* B1 ZnO (001) surface, film 8.7 angstroms in thickness: HSE06@PBE calculated band gap 2.3 eV; vs observed: bulk ZnO (adamantine, P63mc): band gap = 3.3 eV (300 K)
* TiPd2Te4Se2 (#156), isolated sheet, 2 ML: PBE+D3(BJ) calculated band gap 0.0 eV
* CuPt-ordered In0.5Ga0.5As (11-20) surface (#160), film 10.6 angstroms in thickness: HSEsol calculated band gap 1.3 eV; vs observed: In0.5Ga0.5As (alloy, F-43m): band gap = 0.72 eV (polycrystal, 300 K, direct, n = 5e16 to 2.5e18 cm-3, photoconductivity)
* Mg3SSe2 (11-20) surface (#156), film 8.3 angstroms in thickness: HSE06@PBE calculated band gap 3.8 eV
* ordered Cd0.5Hg0.5Se (11-20) surface (#156), film 4.4 angstroms in thickness: PBE calculated band gap 1.7 eV
* ordered MgS0.5Se0.5 (11-20) surface (#156), film 10.4 angstroms in thickness: r2SCAN+D3(BJ) calculated band gap 3.6 eV
* BiSb3Se2Te4 (#8), isolated sheet, 2 ML: r2SCAN+D3(BJ) calculated band gap 0.6 eV
* Hf3SeS5 (P31m): PBE+D3(BJ) calculated band gap 0.7 eV; vs observed: Hf3SeS5 (alloy, P-3m1): band gap = 1.73 eV (300 K, optical absorption edge)
* K2As2SnS6 (#147): GW (G0W0@PBE) calculated band gap 2.3 eV; vs observed: optical gap = 1.89 eV (at an unstated temperature, by diffuse reflectance, on a powder)
* ordered Mg0.25Zn0.75Ge0.5Si0.5N2 (#1): HSE06@PBE calculated band gap 4.3 eV
* galena (PbS): PBEsol calculated band gap 0.2 eV; vs observed: band gap = 0.41 eV (direct)
* SnPtSSe3 (#6): PBEsol calculated band gap 0.0 eV
* Si2GeO6 (C222): PBE+D3(BJ) calculated band gap 4.7 eV
* ZnAs (#61): PBEsol+U calculated band gap 0.5 eV; vs observed: band gap = 0.9 eV (diffuse reflectance)
* VPtSSe3 (#6), isolated sheet, 2 ML: LDA calculated band gap 0.0 eV
* YScIn2N4 (R-3m), (11-20) surface, 8.3 Å film: LDA calculated band gap 0.0 eV
* InGa2N3 (Imm2), (010) surface, 15.0 Å film: HSE06@PBE calculated band gap 1.7 eV
* SnPbSTe (11-20) surface (#160), film 8.8 angstroms in thickness: HSEsol calculated band gap 1.4 eV
* TiNi3Al2 (11-20) surface (#164), film 6.1 angstroms in thickness: PBE calculated band gap 0.0 eV
* BiGaO3 (001) surface (#12), film 20.7 angstroms in thickness: HSE06@PBE calculated band gap 3.0 eV
* PtAsBr (#156), isolated sheet, 2 ML: PBE+D3(BJ) calculated band gap 0.6 eV
* BaAgAs (P63/mmc), (11-20) surface, 9.1 Å film: HSE06+D3(BJ) calculated band gap 1.0 eV
* α-quartz SiO2 (P3221), (0001) surface, 5.5 Å film: PBEsol+D3(BJ) calculated band gap 3.7 eV; vs observed: bulk SiO2 (quartz, P3121): band gap = 9.0 eV (approximate)
* ordered Ga0.8Al0.2P0.2As0.8 (#44): r2SCAN calculated band gap 1.4 eV
* ordered Zn0.5Cd0.5O (110) surface (#123), film 4.5 angstroms in thickness: r2SCAN calculated band gap 0.4 eV
* SnSi3 (Pmn21): WC calculated band gap 0.2 eV
* half-Heusler TaFeSb (F-43m), (110) surface, 14.7 Å film: PBEsol (remark: doubtful) calculated band gap 0.0 eV; vs observed: bulk TaFeSb (F-43m): band gap = 0.53 eV (room-temperature FTIR reflectance)
* SnGeO4 (Pmn21): RPBE calculated band gap 0.8 eV
* ferroelectric orthorhombic HfO2 (100) surface, film 10.4 angstroms in thickness: SCAN calculated band gap 4.6 eV; vs observed: bulk HfO2 (phase not stated): band gap = 5.8 eV
* VWN2 (100) surface (#44), film 8.5 angstroms in thickness: r2SCAN calculated band gap 0.0 eV
* Na3ClI2 (11-20) surface (#164), film 4.4 angstroms in thickness: PBE calculated band gap 3.6 eV
* w-AlN: PBEsol calculated band gap 4.0 eV; vs observed: band gap = 6.2 eV (2H, 300 K)